compound & symmetry & case & method & remark & result & experiment \\
\hline
SiGe7 & P-4m2 & - & rMGGAC & doubtful: the run may have ended in a false, metastable or unconverged electronic or spin state & calculated band gap 0.87 eV & - \\
L21 Co2FeSi & - & +2.25% equibiaxial strain in (001) & WC & - & density of states within about 0.2 eV of the Fermi level 1.149 states/eV per atom; mean Fermi velocity 2.162 10⁵ m/s; spin polarisation near the Fermi level -66.59 %; largest spin moment on one atom 2.747 μB & unstrained Co2FeSi (L2_1 full Heusler, Fm-3m): ordered moment = 2.6 μB (for Fe, 300 K, XMCD at L2) \\
Rb3K2AgBiSb & R3m & - & DFT (LDA) & - & volume 36.4 Å³/atom & - \\
RhPtAl2 & Cmmm & - & SevenNet-0 (machine-learned potential) & doubtful: it relaxed to a cell whose proportions differ from the given one's by over 8% & formation energy -1.05 eV/atom & - \\
Sr2HfSe4 & Pbam & - & DFT-PBEsol & - & volume 27.3 Å³/atom & - \\
NbAs & I41md & - & DFT-r2SCAN & - & highest zone-centre vibration of the computed cell 285.3 cm⁻¹ & - \\
ZrPdAuSn & F-43m & same cell size and shape as ZrPdCuSn & AM05 & - & density of states within about 0.2 eV of the Fermi level 0.354 states/eV per atom & - \\
Lu2NiZn & Fm-3m & - & DFT-PBEsol & - & density of states within about 0.2 eV of the Fermi level 0.513 states/eV per atom; mean Fermi velocity 5.137 10⁵ m/s; shear modulus (Hill average) 42.10 GPa; Young's modulus (Hill average) 109.3 GPa; elastic constant C11 140.6 GPa; elastic constant C12 64.88 GPa & - \\
BaSn3Te4 & Cmmm & - & GLLB-SC & - & hole mass (harmonic mean over directions) 0.090 m_e & - \\
ZnVN2 & R-3m & same cell size and shape as MgVN2 & DFT (LDA) & - & density of states within about 0.2 eV of the Fermi level 0.611 states/eV per atom; mean Fermi velocity 2.805 10⁵ m/s & - \\
K2ZrCl2I4 & C2/m & - & HLE16 & doubtful & mean electron effective mass 2.36 m_e & - \\
Ca2FeCo3Si2P2 & C2 & -1.2% equibiaxial strain in (001) & DFT-PBEsol & without LO-TO splitting & highest zone-center phonon frequency 422 cm-1 & - \\
CdTe & R3m & - & r2SCAN+D4 & doubtful & mean electronic relative permittivity 7.412; long-wavelength refractive index (mean over directions) 2.723 & CdTe (F-43m): electronic permittivity = 7.3 (single crystal, 293 K, polished on pitch, infrared reflectivity), refractive index = 2.67 (below the gap) \\
Ag2AlBS4 & I-4 & - & DD-r2SCANH & - & calculated smallest direct gap 3.846 eV & - \\
Cs2FeGeTe4 & I-42m & - & r2SCAN+rVV10 & - & hole mass (harmonic mean over directions) 1.468 m_e; largest spin moment on one atom 3.521 μB & - \\
Ba2FeGa & R3m & - & DFT-r2SCAN & - & volume 38.9 Å³/atom & - \\